Crystal  Space group  Method  Remark  Volume [Å^3/atom]  experiment
NiAs-type MgO  P63/mmc  r2SCAN  -  9  MgO (Fm-3m): volume = 9.34 Å³/atom (diffraction)
AgAuSn  No. 107  PET-MAD-S 1.6 (machine-learned potential)  -  20  -
MgAs2  No. 98  rMS-RPBEl  -  25  -
Ti4Ga3  No. 191  SCAN+rVV10  -  15  -
YFe2P2  No. 139  r2SCAN  -  14  -
NaIrSe2  No. 160  LDA  -  20  -
ZrNbAs2  No. 186  SevenNet-l3i5 (machine-learned potential)  -  19  -
Fe2CoSi  No. 12  r2SCAN  -  11  -
MgS  C2/m  r2SCAN+D3(BJ)  -  23  MgS (Fm-3m): volume = 17.61 Å³/atom (diffraction)
CaMgPCl  R-3m  r2SCAN+D3(BJ)  -  23  -
L12 CrNi3  -  r2SCAN  -  11  -
Fe3Ag3O4  No. 166  r2SCAN  not the ground state  16  -